First-principles data

According to GFN1-xTB (tight binding), zinc-blende SiGe (F-43m) has a modulus of rigidity (Hill average) of 38.82 GPa, a Hill-averaged Young's modulus of 99.57 GPa, an elastic constant C11 of 114.0 GPa, an elastic constant C12 of 57.40 GPa, an elastic constant C44 of 47.97 GPa and a Poisson's ratio (Voigt–Reuss–Hill average) of 0.282. According to PET-OMat-S (machine-learned potential), a neutral Sb vacancy in GaSb (P3m1) (36-atom cell, Sb-rich) has an E_f of 2.61 eV. At the GGA-PBEsol level, the (001) Ti2CN surface (Pmmn) (18.1 Å thick film) shows a mean density of states in a window of roughly ±0.2 eV centred on E_F of 0.328 states/eV per atom. According to r2SCAN+rVV10, a sheet of WMoO6 (Pmn21) (1 layer) has an energy of cleavage of 0.42 J m⁻². According to r²SCAN, N substituting for O (site 3 of 5) in Sc2GeSiO7 (Cm) (4.76% N) has a length of lattice vector a of 6.570 Å, a b of 8.641 Å, a cell length c of 4.835 Å, an avg. dopant–NN distance (2 neighbors) of 1.728 Å and a lattice volume change on a per-atom basis of 0.791 %. According to HSEsol, a freestanding sheet of HfPtSSe3 (Cm) (1 layer thick) (remark: doubtful) has an EA of 4.72 eV. According to r²SCAN, CsK3Na4Se4 (P-43m) has a total (electronic + ionic) dielectric constant of 8.3. At the GGA-PBE level, the (110) BiTaO4 surface (I41/amd) (10.6 Å thick film) shows a computed bandgap energy of 3.03 eV. Experimentally, bulk BiTaO4 (phase not stated) has a band gap of 2.7 eV. At the PBE0 level, Hg2GeSe4 (C2) shows a computed bandgap energy of 1.97 eV. Measurements on Hg2GeSe4 (I-4) find an optical gap of 1.17 eV (at an unstated temperature, by diffuse reflectance). According to HSE06, the (10-10) wurtzite CuI surface (14.5 Å thick film) has an EA of 2.64 eV. Experiment gives CuI (F-43m) an electron affinity of 2.1 eV. At the GGA-PBE level, the (11-20) ferroelectric LiTaO3 surface (R3c) (5.1 Å thick film) shows an IP of 6.42 eV. At the GGA-PBEsol level, BaIn2Al2 (Imm2) shows an average volume per atom of 25.9 Å3/atom. According to rVV10, a freestanding sheet of SbVS4 (P2/m) (2-layer stack) (remark: doubtful) has a mean density of states in a window of roughly ±0.2 eV centred on E_F of 0.335 states/eV per atom. According to HSE06@PBE, the (110) ZnO surface (F-43m) (4.8 Å thick film) has an EA of 4.19 eV. Experimentally, ZnO (P63mc) has an electron affinity of 4.2 eV. At the r²SCAN level, NaMgF3 (Pnma) shows a computed lowest direct bandgap of 8.137 eV. According to revTPSS, Bi substituting for Ge (BiGe) in ordered Ge0.2Si0.8 (C2/m) (on 1 of 6 sublattice sites) has a computed widest gap in the density of states around E_F of 0.365 eV and a computed HOMO-LUMO gap of 0.000 eV. When Ge0.2Si0.8 (alloy, amorphous) is measured, the optical gap is 1.62 eV (film, hydrogenated (a-Si1-xGex:H), glow discharge). At the GGA-PBEsol level, the (11-20) PdNiSi4 surface (R-3m) (5.9 Å thick film) shows a workfunction of 5.04 eV. At the GGA-PBEsol level, ordered Ge2.5Si0.5N4 (F-43m) shows an elastic constant C44 of 234.7 GPa. According to LAK, the (010) surface of NaNO2 (Imm2) (8.1 Å film) has an EA of 4.39 eV. At the LDA level, the (100) Sc3RuC4 surface (Immm) (4.9 Å thick film) shows a workfunction of 3.29 eV. According to rev-vdW-DF2, NbMoWReS8 (Pmm2) has an E_f of -0.93 eV atom⁻¹. At the GGA-PBE level, the (110) surface of MoN (I4/mmm) (6.0 Å film) (remark: doubtful: it includes the strain energy of another functional's geometry) shows a surface energy of 1.65 J m⁻². According to LDA, a (001) surface slab of TiSi (~10 Å thick) has a mean density of states in a window of roughly ±0.2 eV centred on E_F of 0.831 states/eV per atom. According to GGA-PBE, Pt2CoNiGa3Al3 (Pm) has a ρ of 8.690 g/cm³, a mean nearest-neighbour distance of 2.480 Å, a length of lattice vector a of 5.109 Å, a b of 4.140 Å, a cell length c of 7.208 Å and a β angle of the conventional unit cell of 90.05 °.